1. trigonal Y2In3Ga3As8 [P3m1, no. 156]: PBEsol theoretical band gap 0.00 eV
2. tetragonal Cr8Al3C [P422, no. 89]: rSCAN (remark: doubtful: it includes the strain energy of another functional's geometry) formation energy per atom 0.46 eV atom⁻¹
3. CdSnAsSb [I212121]: r2SCAN+SOC formation energy per atom -0.13 eV atom⁻¹
4. rhombohedral Ta2CrCo3 [R-3m, no. 166]: WC near-Fermi-level density of states (DOS, window half-width ≈ 0.4 eV) 1.258 states/eV per atom
5. BaCdPH [P63mc]: PET-OMat-S+D3(BJ) (machine-learned potential) arithmetic mean of the Voigt and Reuss shear moduli 30.60 GPa, polycrystalline Young's modulus (Hill) 75.57 GPa, single-crystal elastic constant C11 91.03 GPa, single-crystal elastic constant C12 33.94 GPa, single-crystal elastic constant C13 27.37 GPa, single-crystal elastic constant C33 72.11 GPa
6. trigonal ordered Ga0.5Al0.5As [P3m1, no. 156], +1% biaxial strain parallel to (0001): GFN1-xTB (tight binding) volume 23.2 A^3/atom
7. trigonal Te [P3_121, no. 152], at 0.5 GPa: r²SCAN arithmetic mean of the Voigt and Reuss shear moduli 13.97 GPa, polycrystalline Young's modulus (Hill) 34.32 GPa, single-crystal elastic constant C11 27.80 GPa, single-crystal elastic constant C12 7.54 GPa, single-crystal elastic constant C13 21.03 GPa; vs lab value: Te (A8, P3121) at ambient pressure: shear modulus = 16.7 GPa; Te (P3121): C11 = 32.6 GPa (at room temperature, on a single crystal); Te (P3121) at ambient pressure: Young's modulus = 41 GPa, C12 = 9 GPa (single crystal, 293 K, ultrasonic), C13 = 25 GPa (single crystal, 295 K, sound velocity)
8. rhombohedral ordered AlAs0.2Sb0.8 [R3m, no. 160], -1.6% biaxial strain parallel to (0001): PBEsol volume 27.4 A^3/atom
9. orthorhombic Zr2N [Pnnm, no. 58]: MS-PBEl theoretical band gap 0.00 eV
10. chalcopyrite BeGeN2: HSE06 theoretical direct band gap 4.530 eV; vs lab value: BeGeN2 (Pmc21): band gap = 4.9 eV (powder, diffuse reflectance)
11. monoclinic KLa2RuO6 [C2/m, no. 12]: BLYP (remark: not the ground state; doubtful: it includes the strain energy of another functional's geometry) formation energy per atom -2.52 eV atom⁻¹
12. rhombohedral YNi2Ge [R-3m, no. 166]: r2SCAN-L near-Fermi-level density of states (DOS, window half-width ≈ 0.2 eV) 0.617 states/eV per atom, Fermi velocity averaged over the Fermi surface 5.106 10⁵ m/s
13. stannite-type Cu2CdSnTe4, ε_[001] = -0.8%, uniaxial: PBEsol volume 29.4 A^3/atom
14. orthorhombic Cu2SnTe3 [Imm2, no. 44], +0.8% biaxial strain parallel to (001): LAK near-Fermi-level density of states (DOS, window half-width ≈ 0.2 eV) 0.074 states/eV per atom
15. rhombohedral Mg2Hg5S7 [R3m, no. 160]: PBEsol (remark: without LO-TO splitting) highest Γ-point phonon frequency 357 1/cm
16. chalcopyrite ZnSnP2 [I-42d, no. 122], ε_[001] = +0.8%, uniaxial: rSCAN theoretical band gap 1.21 eV; vs lab value: unstrained ZnSnP2 (chalcopyrite, I-42d): band gap = 1.66 eV (at Γ)
17. tetragonal KRbH2I4 [I422, no. 97]: r²SCAN average high-frequency dielectric constant 3.244, orientationally averaged refractive index in the long-wavelength limit 1.801, optical anisotropy Δn (ne − no) -0.256
18. orthorhombic CoPdNi4 [Cmmm, no. 65], +0.75% biaxial strain parallel to (001): HISS (remark: doubtful: it relaxed to a cell whose proportions differ from the given one's by over 8%) volume 13.0 A^3/atom
19. pseudowollastonite-type SrSiO3: HSE06 volume 15.0 A^3/atom; vs lab value: volume = 14.92 Å³/atom (293 K, diffraction)
20. Co6ZnGaPb4 [P6/mmm]: PET-OMat-S (machine-learned potential) volume 17.7 A^3/atom
21. BiCrO3 [R-3c]: PET-OMat-S (machine-learned potential) (remark: not the ground state) volume 12.1 A^3/atom; vs lab value: BiCrO3 (C2/c): volume = 11.77 Å³/atom (50 K, diffraction)
22. LaRuSi [P4/nmm]: SCAN theoretical band gap 0.00 eV
23. tetragonal Al2Se5 [I4/m, no. 87], -1% biaxial strain parallel to (001): r2SCAN+D3(BJ)-ATM ε(0) 20.9
24. monoclinic CoRu3 [C2/m, no. 12]: r²SCAN cell length a 8.671 Å, unit-cell parameter b 2.633 Å, lattice parameter c 4.540 Å, mass density 11.78 g/cm³, average nearest-neighbor distance 2.590 Å, angle between the a and c axes of the conventional cell 99.85 °